First-principles data

CsCl-type thallium monochloride; r²SCAN+D3 (remark: D3 may have made this false); energy of formation: -1.2 eV per atom [expt.: formation enthalpy -48.58 kcal/mol]
cubic perovskite potassium trifluoronickelate; LDA; spin moment of Ni: 1.37 μB [expt.: ordered moment 2.2 μB (cubic, for Ni, 4.2 K)]
CdYb2S4 in Fd-3m, no. 227; BLYP; lattice constant a: 11.403 Å [expt.: a = 11.056 Å (X-ray powder diffraction)]
B1 iron monoxide; PBE (remark: in its own antiferromagnetic order); net moment: 0.0 μB per atom
delafossite palladium cobalt oxide in R-3m, no. 166; AM05; bulk modulus: 228 GPa [expt.: bulk modulus 224 GPa (3-layer polytype, powder, high-pressure XRD to 10 GPa)]
α-cobaltous iodide in P-3m1, no. 164; r2SCAN; volume: 33 Å³ per atom
V2CAs MAX phase; rev-vdW-DF2; net moment: 0.0 μB per atom
sodium lutetium sulfide in R-3m, no. 166; PBEsol; computed band gap: 2.1 eV
α-PbAlO4B; vdW-DF3-opt2; volume: 12 Å³ per atom [expt.: volume 11.33 Å³/atom (diffraction)]
heazlewoodite (trinickel disulphide); PBE; volume: 13 Å³ per atom [expt.: volume 13.50 Å³/atom (diffraction)]
B1 argentous fluoride; revPBE+D3; TO phonon at Γ: 178 cm⁻¹ [expt.: zone-centre TO phonon 176 cm⁻¹ (low temperature)]
dolerophanite (copper(II) oxysulfate); PBE0; volume: 12 Å³ per atom [expt.: volume 11.94 Å³/atom (diffraction)]